First-principles data

WC gives AgCNSe [Pnnm] a harmonic average of the effective mass of holes over crystal directions of 0.650 mₑ.

r²SCAN gives KNaBa2Br6 [R3] (+1.5% biaxial strain in the (0001) plane) a lattice constant a of 8.176 angstrom, a lattice parameter c of 20.66 angstrom, a crystallographic density Dx of 3.400 g/cc, an average nearest-neighbor distance ⟨dNN⟩ of 3.098 angstrom, a distance from barium to the closest atom in its first coordination shell of 3.205 angstrom and a distance from barium to the furthest atom in its first coordination sphere of 3.278 angstrom.

GGA-PBEsol predicts that CaZn3Ge [P4mm] has a single-crystal elastic constant C33 of 141.5 GPa, a single-crystal elastic constant C44 of 50.29 GPa, an orientationally averaged unscreened plasma frequency of 5.386 eV, a basal-plane Drude plasma energy ħω_p of 5.449 eV, an unscreened plasma frequency along c of 5.257 eV and an orientation-averaged ρλ product of 15.89 10⁻¹⁶ Ω m².

PET-OMat-S (machine-learned potential) predicts that Cu2CdSiS2Te2 [Fmm2] has a B0 of 55 GPa.

HISS+SOC predicts that LiCaRuGa3 [R3m] ((0001) in-plane biaxial strain of +1.5%) has a mean density of states in a window of roughly ±0.2 eV centred on EF of 0.402 states/eV per atom, an E_strained − E_unstrained of 3.597 meV/atom and an average of the two in-plane principal stresses (tension taken as positive) of 2.107 GPa.

sX-LDA predicts that Zn2InNO2 [Cmc21] (lattice parameters set to Zn2GaNO2 values) has a calculated band gap of 1.84 eV.

DFT-LDA gives Ru2Ni [I4/mmm] (lattice parameters set to Ru2Pt values) a mean density of states in a window of roughly ±0.2 eV centred on EF of 1.297 states/eV per atom and an average Fermi velocity of 3.622 10⁵ m/s.

HSE predicts that Co4As3PSeS3 [R3] has a calculated band gap of 1.76 eV.

LC-ωPBE+SOC gives Ag2CaPbBr6 [R3] a VRH shear modulus G of 6.11 GPa, a Hill-averaged Young's modulus of 17.15 GPa, a single-crystal elastic constant C11 of 37.20 GPa, a single-crystal elastic constant C12 of 25.19 GPa, a single-crystal elastic constant C13 of 25.78 GPa and a single-crystal elastic constant C33 of 36.65 GPa.

HSE gives Ti2Os3P2 [R3m] (remark: without LO-TO splitting) a highest phonon wavenumber at q = 0 (without LO–TO splitting) of 348 cm⁻¹.

GGA-PBEsol predicts that gamma-titanium monoaluminide [P4/mmm] ([001] axis strained uniaxially by -3%) has a minimum optical phonon frequency ω_min at the Γ point (imaginary modes negative) of 285.4 cm⁻¹.

GGA-PBEsol predicts that ScTi7 [P-6m2] has a B0 of 108 GPa.

r2SCAN+D3(BJ) predicts that PtTe [R-3m] ((0001) in-plane biaxial strain of -0.8%) (remark: without LO-TO splitting) has a highest phonon wavenumber at q = 0 (without LO–TO splitting) of 180 cm⁻¹. When PtTe (R-3m) is measured, the highest zone-centre phonon is 185.1 cm⁻¹ (film, Raman).

r2SCAN+rVV10 predicts that Hf2ZrIn3 [Cmmm] has a calculated band gap of 0.00 eV.

PET-MAD-S 1.6 (machine-learned potential) gives Ge2STe [Cm] (-0.5% biaxial strain in the (001) plane) (remark: doubtful: it relaxed to a cell whose proportions differ from the given one's by over 8%) an E_strained − E_unstrained of 0.209 meV/atom and an average of the two in-plane principal stresses (tension taken as positive) of -0.257 GPa.

HSE predicts that SnGe3O4 [P1] (+2.25% (001) biaxial strain, out-of-plane dimension fixed) has a calculated minimum direct energy gap of 2.423 eV.

GGA-PBEsol predicts that Ag3SbTe3 [R3c] has a calculated band gap of 0.20 eV.

HSE predicts that Zr4N3 [I4/mmm] has a calculated band gap of 0.00 eV.

SCAN gives MgHfIrAl [F-43m] a formation energy of -0.67 eV atom⁻¹.

HSE predicts that CaBi2S4 [R-3m] has a calculated band gap of 1.86 eV.

HISS gives Zr2NbC3 [I4/mmm] a mean density of states in a window of roughly ±0.2 eV centred on EF of 0.183 states/eV per atom.

r²SCAN predicts that Hf4O [Pm-3m] has a formation energy of -1.12 eV atom⁻¹.

SCAN+rVV10 predicts that wurtzite AlN [P63mc] (-0.5% uniaxial strain along [0001]) has an average volume per atom of 10.3 Å³ per atom. When unstrained AlN (P63mc) is measured, the volume is 10.43 Å³/atom (diffraction).

N12 gives Ge2Sn4Se5Te [P3m1] ((11-20) in-plane biaxial strain of -1%) an E_strained − E_unstrained of 1.370 meV/atom and an average of the two in-plane principal stresses (tension taken as positive) of -0.689 GPa.

PET-OMat-S+D3(BJ) (machine-learned potential) gives Ga6Se5S [Cm] a B0 of 31 GPa.

r²SCAN gives CaCuF6 [R-3] ((0001) in-plane biaxial strain of -1.6%) (remark: doubtful: the average over energy may be far from the value at the Fermi level itself, and can even change the other way) a mean density of states in a window of roughly ±0.2 eV centred on EF of 0.630 states/eV per atom.

GGA-PBEsol gives MoPtGe [P21/m] a formation energy of -0.22 eV atom⁻¹.

GGA-PBEsol predicts that BeSO4 [I-4] (at 3 GPa) has a (V − V0)/V0 of -8.355 %.

DFT-LDA gives tetragonal LaVO4 [I41/amd] a formation energy of -3.34 eV atom⁻¹.

r²SCAN predicts that In2Al3P5 [I-4m2] has a formation energy of -0.58 eV atom⁻¹.

WC predicts that MgPtSi [F-43m] has a mean density of states in a window of roughly ±0.2 eV centred on EF of 0.445 states/eV per atom and an average Fermi velocity of 8.833 10⁵ m/s.

GGA-PBEsol predicts that Rb2Ba2AsSb [P4mm] (remark: without LO-TO splitting) has a highest phonon wavenumber at q = 0 (without LO–TO splitting) of 119 cm⁻¹.